{"compound": "Bi₄CrS₇ (bismuth chromium sulfide)", "space_group": "C2/m, monoclinic", "method": "r2SCAN", "remark": "has imaginary modes; may be too low, without LO-TO splitting", "maximum phonon frequency [cm⁻¹]": 329}
{"compound": "Ca₂AgCoF₈ (calcium silver cobalt fluoride)", "space_group": "Cmmm, orthorhombic", "method": "r2SCAN+U", "remark": "has imaginary modes; may be too low, without LO-TO splitting", "maximum phonon frequency [cm⁻¹]": 497}
{"compound": "BaNi2P4", "space_group": "Immm", "method": "r2SCAN", "maximum phonon frequency [cm⁻¹]": 457, "first moment of the normalized phonon density of states [cm⁻¹]": 240, "Debye temperature from the first moment of the phonon density of states [K]": 460, "largest gap in the vibrational density of states (VDOS) [cm⁻¹]": 11, "zero-point energy [meV per atom]": 44.6, "specific heat c_v at 298 K [J/(g K)]": 0.406}
{"compound": "CaCrF₅ (calcium chromium fluoride)", "space_group": "C2/c, monoclinic", "method": "r2SCAN+U", "maximum phonon frequency [cm⁻¹]": 705, "highest long-wavelength LO phonon frequency ω_LO [cm⁻¹]": 705, "first moment of the normalized phonon density of states [cm⁻¹]": 293, "Debye temperature from the first moment of the phonon density of states [K]": 561, "largest gap in the vibrational density of states (VDOS) [cm⁻¹]": 7, "zero-point energy [meV per atom]": 54.4}
{"compound": "AgF3", "space_group": "Pnma", "method": "r2SCAN", "maximum phonon frequency [cm⁻¹]": 555, "highest long-wavelength LO phonon frequency ω_LO [cm⁻¹]": 555, "first moment of the normalized phonon density of states [cm⁻¹]": 240, "Debye temperature from the first moment of the phonon density of states [K]": 460, "largest gap in the vibrational density of states (VDOS) [cm⁻¹]": 56, "zero-point energy [meV per atom]": 44.6}
{"compound": "Ba2MgBiAs", "space_group": "Cmc21", "method": "r2SCAN+rVV10", "maximum phonon frequency [cm⁻¹]": 245, "highest long-wavelength LO phonon frequency ω_LO [cm⁻¹]": 245, "first moment of the normalized phonon density of states [cm⁻¹]": 112, "Debye temperature from the first moment of the phonon density of states [K]": 214, "largest gap in the vibrational density of states (VDOS) [cm⁻¹]": 17, "zero-point energy [meV per atom]": 20.8}
{"compound": "BaMg₂FeH₈ (barium magnesium iron hydride)", "space_group": "P3̄m1, trigonal", "method": "r2SCAN", "maximum phonon frequency [cm⁻¹]": 1890, "first moment of the normalized phonon density of states [cm⁻¹]": 777, "Debye temperature from the first moment of the phonon density of states [K]": 1490, "largest gap in the vibrational density of states (VDOS) [cm⁻¹]": 532, "zero-point energy [meV per atom]": 144.5, "specific heat c_v at 298 K [J/(g K)]": 0.568}
{"compound": "Cu₃K₂P₄O₁₂F₄", "space_group": "P2₁/c, monoclinic", "method": "r2SCAN", "maximum phonon frequency [cm⁻¹]": 1201, "highest long-wavelength LO phonon frequency ω_LO [cm⁻¹]": 1201, "first moment of the normalized phonon density of states [cm⁻¹]": 436, "Debye temperature from the first moment of the phonon density of states [K]": 837, "largest gap in the vibrational density of states (VDOS) [cm⁻¹]": 162, "zero-point energy [meV per atom]": 81.2}
{"compound": "Pr₂O₂CN₂", "space_group": "P3̄m1, trigonal", "method": "r2SCAN", "maximum phonon frequency [cm⁻¹]": 2199, "highest long-wavelength LO phonon frequency ω_LO [cm⁻¹]": 2199, "first moment of the normalized phonon density of states [cm⁻¹]": 433, "Debye temperature from the first moment of the phonon density of states [K]": 830, "largest gap in the vibrational density of states (VDOS) [cm⁻¹]": 715, "zero-point energy [meV per atom]": 80.5}
{"compound": "K3ScP2", "space_group": "Ibam", "method": "r2SCAN+rVV10", "maximum phonon frequency [cm⁻¹]": 351, "highest long-wavelength LO phonon frequency ω_LO [cm⁻¹]": 351, "first moment of the normalized phonon density of states [cm⁻¹]": 158, "Debye temperature from the first moment of the phonon density of states [K]": 303, "largest gap in the vibrational density of states (VDOS) [cm⁻¹]": 26, "zero-point energy [meV per atom]": 29.4}
{"compound": "Lu₃Ni₆Si₂ (lutetium nickel silicide)", "space_group": "Im3̄m, cubic", "method": "r2SCAN", "maximum phonon frequency [cm⁻¹]": 375, "first moment of the normalized phonon density of states [cm⁻¹]": 186, "Debye temperature from the first moment of the phonon density of states [K]": 357, "largest gap in the vibrational density of states (VDOS) [cm⁻¹]": 98, "zero-point energy [meV per atom]": 34.6, "specific heat c_v at 298 K [J/(g K)]": 0.272}
{"compound": "Rb₄O₆", "space_group": "P1, triclinic", "method": "r2SCAN", "remark": "may be too low, without LO-TO splitting", "maximum phonon frequency [cm⁻¹]": 1085}
{"compound": "CuMg₁₄AlO₁₆ (copper magnesium aluminum oxide)", "space_group": "P4/mmm, tetragonal", "method": "r2SCAN", "maximum phonon frequency [cm⁻¹]": 733, "highest long-wavelength LO phonon frequency ω_LO [cm⁻¹]": 733, "first moment of the normalized phonon density of states [cm⁻¹]": 389, "Debye temperature from the first moment of the phonon density of states [K]": 746, "largest gap in the vibrational density of states (VDOS) [cm⁻¹]": 0, "zero-point energy [meV per atom]": 72.3}
{"compound": "NiSiF₆", "space_group": "R3̄, rhombohedral", "method": "r2SCAN+U", "maximum phonon frequency [cm⁻¹]": 854, "highest long-wavelength LO phonon frequency ω_LO [cm⁻¹]": 851, "first moment of the normalized phonon density of states [cm⁻¹]": 380, "Debye temperature from the first moment of the phonon density of states [K]": 730, "largest gap in the vibrational density of states (VDOS) [cm⁻¹]": 97, "zero-point energy [meV per atom]": 70.7}
{"compound": "CuFe₅O₈ (copper iron oxide)", "space_group": "F4̄3m, cubic", "method": "r2SCAN+U", "remark": "may be too low, without LO-TO splitting", "maximum phonon frequency [cm⁻¹]": 649}
{"compound": "CaAgAs", "space_group": "P-62m", "method": "r2SCAN", "remark": "may be too low, without LO-TO splitting", "maximum phonon frequency [cm⁻¹]": 238}
{"compound": "CdCu₂GeTe₂S₂", "space_group": "C2, monoclinic", "method": "r2SCAN", "maximum phonon frequency [cm⁻¹]": 345, "highest long-wavelength LO phonon frequency ω_LO [cm⁻¹]": 345, "first moment of the normalized phonon density of states [cm⁻¹]": 156, "Debye temperature from the first moment of the phonon density of states [K]": 299, "largest gap in the vibrational density of states (VDOS) [cm⁻¹]": 28, "zero-point energy [meV per atom]": 29.0}
{"compound": "RaAc₂PtO₅ (radium actinium platinum oxide)", "space_group": "P4/mbm, tetragonal", "method": "r2SCAN", "maximum phonon frequency [cm⁻¹]": 661, "first moment of the normalized phonon density of states [cm⁻¹]": 241, "Debye temperature from the first moment of the phonon density of states [K]": 463, "largest gap in the vibrational density of states (VDOS) [cm⁻¹]": 113, "zero-point energy [meV per atom]": 44.9, "specific heat c_v at 298 K [J/(g K)]": 0.203}
{"compound": "BaCu₂SnSe₄ (barium copper tin selenide)", "space_group": "Ama2, orthorhombic", "observed": "Debye temperature = 210 K (polycrystal, calorimetric, Cp/T against T^2)", "method": "r2SCAN+rVV10", "maximum phonon frequency [cm⁻¹]": 248, "highest long-wavelength LO phonon frequency ω_LO [cm⁻¹]": 248, "first moment of the normalized phonon density of states [cm⁻¹]": 126, "Debye temperature from the first moment of the phonon density of states [K]": 243, "largest gap in the vibrational density of states (VDOS) [cm⁻¹]": 16, "zero-point energy [meV per atom]": 23.5}
{"compound": "Cs₂CoS₂ (cesium cobalt sulfide)", "space_group": "Ibam, orthorhombic", "method": "r2SCAN+rVV10", "maximum phonon frequency [cm⁻¹]": 316, "highest long-wavelength LO phonon frequency ω_LO [cm⁻¹]": 316, "first moment of the normalized phonon density of states [cm⁻¹]": 137, "Debye temperature from the first moment of the phonon density of states [K]": 264, "largest gap in the vibrational density of states (VDOS) [cm⁻¹]": 80, "zero-point energy [meV per atom]": 25.6}
{"compound": "SrLaCrO₄ (strontium lanthanum chromium oxide)", "space_group": "I4mm, tetragonal", "method": "r2SCAN+U", "maximum phonon frequency [cm⁻¹]": 788, "highest long-wavelength LO phonon frequency ω_LO [cm⁻¹]": 725, "first moment of the normalized phonon density of states [cm⁻¹]": 308, "Debye temperature from the first moment of the phonon density of states [K]": 590, "largest gap in the vibrational density of states (VDOS) [cm⁻¹]": 29, "zero-point energy [meV per atom]": 57.2}
{"compound": "Bi₂FeIrO₈ (bismuth iron iridium oxide)", "space_group": "Cmmm, orthorhombic", "method": "r2SCAN+U", "remark": "has imaginary modes; may be too low, without LO-TO splitting", "maximum phonon frequency [cm⁻¹]": 642}
{"compound": "LiSmO₂ (lithium samarium oxide)", "space_group": "P2₁/c, monoclinic", "method": "r2SCAN", "maximum phonon frequency [cm⁻¹]": 694, "highest long-wavelength LO phonon frequency ω_LO [cm⁻¹]": 694, "first moment of the normalized phonon density of states [cm⁻¹]": 334, "Debye temperature from the first moment of the phonon density of states [K]": 641, "largest gap in the vibrational density of states (VDOS) [cm⁻¹]": 11, "zero-point energy [meV per atom]": 62.2}
{"compound": "Ba2PtTiO6", "space_group": "Fm-3m", "method": "r2SCAN", "maximum phonon frequency [cm⁻¹]": 749, "first moment of the normalized phonon density of states [cm⁻¹]": 311, "Debye temperature from the first moment of the phonon density of states [K]": 597, "largest gap in the vibrational density of states (VDOS) [cm⁻¹]": 54, "zero-point energy [meV per atom]": 57.8, "specific heat c_v at 298 K [J/(g K)]": 0.330}